(110)-oriented TaAl surface (space group P4/mmm), 6.0 Å slab
functional: PBEsol
electronic DOS in a window of about ±0.2 eV centered on the Fermi energy: 0.696 states/eV per atom

W2GeSi3 (space group Cmmm), (010) surface, 4.0 Å film
functional: PBEsol
surface energy σ: 2.37 J m-2

2H-SnS2, 2D form, 3-layer slab
functional: HSE06@PBE
E_vac − E_CBM: 4.97 eV
observed: SnS2 (P-3m1): electron affinity 4.24 eV

Bi2Sb2Se3Te3 (space group Cm)
functional: HSE06
calculated band gap: 0.51 eV

LiGaO2 (space group I41/amd), (001) surface, 6.4 Å film
functional: HSE06
E_vac − E_CBM: 3.78 eV

BaN2 (space group C2/c), Zr_Ba, 25% Zr doping
functional: PBEsol
electronic DOS in a window of about ±0.4 eV centered on the Fermi energy: 0.468 states/eV per atom

GeSi5C6 (space group P3m1), neutral Ge_Si (site 4 of 5), 48-atom simulation cell, with respect to the elemental phases
functional: PBE
remark: doubtful: it includes the strain energy of another functional's geometry
formation energy: 1.46 eV

In4TeSeS2 (space group P3m1)
functional: PBE+D3(BJ)
average volume per atom: 29.1 Å³/atom

TaNb2C3 (space group P-3m1), Sb_Nb, on 1 of 8 sublattice sites
functional: LDA
electronic DOS in a window of about ±0.4 eV centered on the Fermi energy: 0.309 states/eV per atom

(110)-oriented LaNO4 surface (space group I41/amd), 5.0 Å slab
functional: MACE-MPA-0 (machine-learned potential)
surface energy σ: 0.51 J m-2

BaCa3Zn2N4 (space group Amm2), C_N (site 2 of 4), on 1 of 12 sublattice sites
functional: SevenNet-l3i5 (machine-learned potential)
energy of substitution: 2.86 eV

MnFeNi (space group P3m1), (11-20) surface, 3.6 Å film
functional: PBEsol
remark: doubtful
electronic DOS in a window of about ±0.2 eV centered on the Fermi energy: 1.051 states/eV per atom
near-EF spin polarization: -21.67 %
maximum site-projected spin moment: 3.465 μ_B

TiSnS4 (space group Imma)
functional: PBE
lattice constant a: 6.982 Å
b: 7.424 Å
c lattice constant: 10.38 Å
crystallographic density Dx: 3.641 g/cc
average nearest-neighbor distance ⟨dNN⟩: 2.482 Å
minimum distance between any two atoms: 2.444 Å

Mg2CdZnO4 (space group P3m1), Cl_O (next to 1 Mg and 3 Zn), 25% Cl doping
functional: PBE+D3
calculated largest energy gap near the Fermi level: 0.435 eV
calculated energy gap between occupied and unoccupied states: 0.000 eV

(001)-oriented tetragonal rutile SnO2 surface, 6.5 Å slab
functional: HSE06
calculated direct gap Eg,dir: 2.219 eV
observed: bulk SnO2 (tetragonal, P42/mnm): band gap 3.6 eV

alpha-GeTe (space group R3m), (11-20) surface, 6.2 Å film
functional: HSE06@PBE
calculated band gap: 0.79 eV
observed: bulk GeTe (R3m): optical gap 0.5 eV

CaMg2As2 (space group P-3m1), Si_As, on 1 of 12 sublattice sites
functional: PBEsol
remark: doubtful
net spin magnetization integrated over the cell: 0.164 μ_B
maximum site-projected spin moment: 0.017 μ_B

B2AlN3 (space group P3m1)
functional: PBE+D3(BJ)
calculated largest energy gap near the Fermi level: 3.129 eV
calculated energy gap between occupied and unoccupied states: 3.129 eV

Li2TaNbO6 (space group R3), Zn_Li (site 1 of 2), on 1 of 8 sublattice sites
functional: PBE
energy of substitution: 3.10 eV

Mo2S3Se (space group P3m1), neutral S_i, 24-atom simulation cell, with respect to the elemental phases
functional: PBE+D3(BJ)
formation energy: 2.67 eV

In3Ga2P3As2 (space group R3m)
functional: PBEsol
remark: without LO-TO splitting
highest-frequency Γ mode without LO–TO splitting: 358 cm⁻¹

orthorhombic GeS, 2D form, 3-layer slab
functional: LDA
E_vac − E_CBM: 3.97 eV
observed: GeS (Pnma): electron affinity 4.11 eV (photoemission ionisation energy minus band gap)

HfMoCN (space group P3m1), neutral V_Hf, 36-atom simulation cell, with respect to the elemental phases
functional: SevenNet-l3i5 (machine-learned potential)
formation energy: 2.25 eV

Ga3Al3As2Sb4 (space group P1), Cd_Al (next to 2 As and 2 Sb), on 1 of 6 sublattice sites
functional: r2SCAN+rVV10
calculated largest energy gap near the Fermi level: 0.278 eV
calculated energy gap between occupied and unoccupied states: 0.000 eV

Pb2SnSe3 (space group P-3m1), (11-20) surface, 10.7 Å film
functional: LDA
calculated band gap: 0.00 eV
observed: Pb2SnSe3 (alloy, Fm-3m): band gap 0.1 eV (film, doped, 2 K, infrared Landau-level magneto-spectroscopy)

CoCu3 (space group R-3m)
functional: MEAM (force field)
G_Hill: 57.57 GPa
VRH-averaged elastic modulus E: 154.8 GPa
elastic stiffness constant C11: 263.3 GPa
elastic stiffness constant C12: 124.3 GPa
elastic stiffness constant C13: 112.6 GPa
elastic stiffness constant C33: 264.1 GPa

Ge2SiN4 (space group I-42d), Al_Ge, on 1 of 8 sublattice sites
functional: MS2
net spin magnetization integrated over the cell: 1 μ_B
maximum site-projected spin moment: 0.073 μ_B

Co2GeSi (space group P21)
functional: PET-OMat-S (machine-learned potential)
E_f: -0.38 eV atom⁻¹

KSb (space group P21/c)
functional: PBE
minimum distance between any two atoms: 2.883 Å

Pt2SSe2Te (space group Pm), neutral V_Se (site 1 of 2), calculated in a cell of 24 atoms
functional: PBE+D3(BJ)
electronic DOS in a window of about ±0.4 eV centered on the Fermi energy: 0.360 states/eV per atom

BiSc3SeTe5 (space group Cm), 2D form, 2-layer slab
functional: PBE+D3(BJ)
calculated band gap: 0.25 eV

K2PdCl4 (space group P4/mmm)
functional: LDA
effective mass of electrons: 0.93 mₑ